## Cs3Y2I9 [R-3c]
PBEsol, at the ground state's structure results
predicted Ce³⁺ 5d level position below the host CBM: 0.81 eV

## LiCa4YMg2S8 [C2/m]
r2SCAN results
ε_∞ (r2SCAN): 4.86

## Cu16Zn8Ge7RuS32 [P-4]
r2SCANh results
calculated E_g^SOC: 1.38 eV
density ρ: 4.45 g/cm³
formation energy ΔE_cp relative to the most competing phases: 20 meV atom⁻¹

## Ni4B3 [C2/c], (11-2) slab, NSP calculation
r2SCAN results
work function Φ: 4.95 eV

## HfFeSb [F-43m], compare: mixture
RPBE against the same mixture relaxed again results
RPBE reaction energy for formation from the competing phases: 7 meV atom⁻¹

## MgCdBe2Te4 [Pc]
r2SCAN+rVV10 results
E_f: -0.59 eV/atom

## Na2Cd3SnO6 [C2/m]
HSE06 results
calculated smallest direct gap: 2.40 eV
calculated E_g^SOC: 2.27 eV

## Sr8Bi3SbTe2 [C2], neutral Te monovacancy (V_Te), Te-rich limit
r2SCAN+rVV10 results
energy of formation: 4.57 eV

## SrCu2GeSe4 [P3121]
r2SCAN+rVV10 results
E_f: -0.80 eV/atom

## InAl2P3 [Cc]
r2SCAN results
magnetic moment per atom: 0.00 μB per atom

## Al7CrO12 [R-3], (0001) slab
r2SCAN results
specific surface energy: 1.84 J/m^2

## HgZnSn2P4 [I-42m], (114) slab
r2SCAN results
remark: may be polar
specific surface energy: 0.70 J/m^2

## YAgS2 [Pnma]
r2SCAN results
calculated smallest direct gap: 2.57 eV

## HfRu2In2 [I4/mmm]
r2SCAN results
atomic volume: 17.7 A^3/atom

## CuBe2GaTe4 [I-4]
HSE06 with spin-orbit coupling results
calculated VBM–CBM gap: 1.34 eV

## Ca4SnGe [P21/m], (100) slab
r2SCAN results
remark: on (100), N next to Ca, H to Ge
energy of dissociatively adsorbed NH3 with adjacent fragments, using the r²SCAN functional: -1.23 eV

## NiRhAs [P4/nmm]
rev-vdW-DF2 results
density ρ: 9.91 g/cm³
formation energy ΔE_cp relative to the most competing phases: -46 meV atom⁻¹
DOS(E_F): 0.15 per eV per atom
experiment: density = 10.19 g/cm³ (zaccariniite, Cu2Sb type, calculated from X-ray cell)

## CaInGaO4 [Pnma]
r2SCAN results
E_f: -2.37 eV/atom

## Ag3In [P63/mmc]
r2SCAN results
atomic volume: 18.3 A^3/atom
experiment: Ag3In (Pm-3m): volume = 17.79 Å³/atom (diffraction)

## Sc3Ta3Os8Sn2 [Pm-3m]
r2SCAN+rVV10 results
magnetic moment per atom: 0.00 μB per atom

## CrSn2O4(PO4)2 [P21/c]
r2SCAN+rVV10 results
density ρ: 4.04 g/cm³
formation energy ΔE_cp relative to the most competing phases: -1 meV atom⁻¹
E_coh per atom: 5.14 eV/atom

## Ho2Cu3ScO6 [P63/mcm]
r2SCAN results
formation energy ΔE_cp relative to the most competing phases: 33 meV atom⁻¹

## Sm3AlO6 [Cmc21]
r2SCAN+rVV10 results
E_f: -3.71 eV/atom

## Rb5K2Ag8V5O20 [C2]
HSE06 results
calculated VBM–CBM gap: 2.98 eV

## LaAgSb2 [P4/nmm]
r2SCAN+rVV10 results
magnetic moment per atom: 0.00 μB per atom

## NiZn3 [Cm]
r2SCAN results
atomic volume: 12.8 A^3/atom

## Bi2In4S9 [P21/m], (101) surface
r2SCAN+rVV10 results
specific surface energy: 0.40 J/m^2

## AlSiCN [Pmn21]
r2SCAN results
modulus of rigidity: 163 GPa
tensile modulus: 391 GPa

## Co5Pt2 [C2/m]
r2SCAN results
magnetic moment per atom: 1.47 μB per atom

## CdInPS [R3m]
HSE06+D3 results
magnetic moment per atom: 0.00 μB per atom

## In3Al7Sb10 [C222]
DD-r2SCANH with spin-orbit coupling results
DD-r2SCANH minimum direct gap minus fundamental gap: 0.06 eV

## InSn2I5 [Cmcm]
HSE06 results
calculated smallest direct gap: 1.51 eV